Computed values

Calculations on VRh [Cmmm] with r2SCAN+SOC yield an energy of formation of -0.44 eV/atom. Calculations on GaAgSTe [I2_12_12_1] with optB88-vdW yield an energy of formation of -0.40 eV/atom. Calculations on GeSi5C6 [P31m] with DFT-PBEsol yield an energy of formation of -0.16 eV/atom. Calculations on BaSrPdAg intermetallic [F-43m] with PET-OMat-S (machine-learned potential) yield a shear modulus (Hill average) of 13.53 GPa, a Young's modulus (Hill average) of 35.51 GPa, an elastic constant C11 of 53.86 GPa, an elastic constant C12 of 20.43 GPa, an elastic constant C44 of 11.74 GPa and a Poisson's ratio (Hill average) of 0.312. Calculations on MgCdGe2P4 [I-4] (on the lattice of MgCdSi2P4) with DFT-r2SCAN yield a lowest optical phonon at the zone centre (negative if imaginary) of 76.22 cm⁻¹, a mean electronic relative permittivity of 9.282 and a long-wavelength refractive index (mean over directions) of 3.047. Calculations on the zinc tin oxide ZnSnO3 [C2/m] with rVV10 (remark: without LO-TO splitting) yield a top optical phonon of 632 cm-1. With WC, we obtain for CdMgGe2P3As [P1] a volume of 22.7 Å³/atom. Calculations on β-Si3N4 [P6_3/m] (sheared by +2.25% between the [0001] and [11-20] axes) with N12-SX yield a theoretical smallest direct gap of 6.311 eV, an energy relative to the unstrained cell of 1.811 meV/atom and a shear stress of 2.510 GPa. Experiment gives unstrained Si3N4 (cubic spinel, Fd-3m) a band gap of 4.8 eV (powder, soft X-ray absorption and emission spectroscopy). With DFT-PBEsol, we obtain for ordered ZnSe0.25Te0.75 [R3m] (remark: without LO-TO splitting) a top optical phonon of 219 cm-1. Calculations on Ca6Se4S [C2] with DFT-PBEsol yield a bulk modulus of 46 GPa. Calculations on BaO [P42/mnm] with PBEsol0 yield a theoretical smallest direct gap of 3.777 eV. In experiments on BaO (NaCl type, Fm-3m), the smallest direct gap is 3.98 eV (single crystal, 2 K, direct gap at X point). Calculations on Nb3W2Mo4 [P-3m1] with HSE12 (remark: doubtful) yield a density of states within about 0.2 eV of the Fermi level of 0.371 states/eV per atom. With HISS, we obtain for LiTl2GaF6 [P-3m1] a theoretical band gap of 6.53 eV. Calculations on BaSr2Ca2Te5 [C2/m] with MACE-MPA-0 (machine-learned potential) yield a bulk modulus of 34 GPa. Calculations on CuPt-type GaAs0.5Sb0.5 with DFT-r2SCAN yield a volume of 25.8 Å³/atom. Calculations on omega-phase Nb (uniaxial strain ∥ [1-100]: -1.5%) with HSEsol (remark: without LO-TO splitting) yield a top optical phonon of 214 cm-1. Calculations on Mg2GeO4 [Imma] (at the lattice parameters of Mg2ZrO4) with r2SCAN+D3(BJ)-ATM yield a theoretical band gap of 2.87 eV. As measured, Mg2GeO4 (spinel, Fd-3m) has an optical gap of 5.1 eV (film, spectroscopic ellipsometry). Calculations on Nb3MoRu2 intermetallic [Cmmm] (+1.5% biaxial strain parallel to (001), zero out-of-plane strain) with DFT-HSE06 yield a density of states within about 0.2 eV of the Fermi level of 0.411 states/eV per atom, an energy relative to the unstrained cell of 12.85 meV/atom and a mean in-plane stress, positive in tension of 8.492 GPa. Calculations on AgRbSb2S4 [C2] with DFT-r2SCAN yield a density of 3.819 g/cm³, a mean distance to the nearest neighbour of 2.546 Å, a lattice constant a of 8.260 Å, a lattice constant b of 10.37 Å, a lattice constant c of 6.804 Å and a β of the conventional cell of 122.5 °. With DFT (LDA), we obtain for AgAl3 intermetallic [Pmmm] (remark: without LO-TO splitting) a top optical phonon of 301 cm-1. With DFT-r2SCAN, we obtain for the vanadium niobium tungsten carbide VNbW2C2 [Pm] (at the lattice parameters of TaNbW2C2) a mean distance to the nearest neighbour of 2.116 Å and a mean distance from the V site to its 3 nearest neighbours of 2.080 Å. Calculations on GeSb4Se7 [P-3m1] with DFT (LDA) yield an elastic constant C44 of 40.98 GPa and a Poisson's ratio (Hill average) of 0.231. With HSEsol, we obtain for ScK2CsP2O8 [P-3m1] a volume of 14.4 Å³/atom. Measurements on it find a volume of 14.72 Å³/atom (293 K, diffraction). With DFT-HSE06, we obtain for Nb3Co2In3 intermetallic [P-62m] a theoretical band gap of 0.00 eV. Calculations on infinite-layer CuCaO2 (uniaxially strained by +1.5% along [110], zero transverse strain) with DFT (LDA) yield a lowest optical phonon at the zone centre (negative if imaginary) of 150.1 cm⁻¹. Calculations on the cesium gold bismuth antimonide Cs4Au2BiSb [Amm2] with r2SCAN+rVV10+SOC yield an energy of formation of -0.57 eV/atom. Calculations on ordered CdSe0.5Te0.5 [Pmmn] with SevenNet-l3i5 (machine-learned potential) yield an energy of formation of -0.37 eV/atom. With DFT-r2SCAN, we obtain for Ga2GeTe4 [C2/m] (remark: doubtful: it includes the strain energy of another functional's geometry) an energy of formation of -0.15 eV/atom. Calculations on K2CdSnBr6 [R3] with DFT-PBEsol yield a mean electron mass of 0.39 m_e. With DFT-r2SCAN, we obtain for MgCdTe2 [P-4m2] (-1.2% biaxial strain in the (001) plane) a theoretical band gap of 2.01 eV. Calculations on MoVN [P3m1] with WC yield an energy of formation of -0.66 eV/atom. Calculations on γ-TaNO with DFT-r2SCAN yield a mean electronic relative permittivity of 6.715 and a long-wavelength refractive index (mean over directions) of 2.591.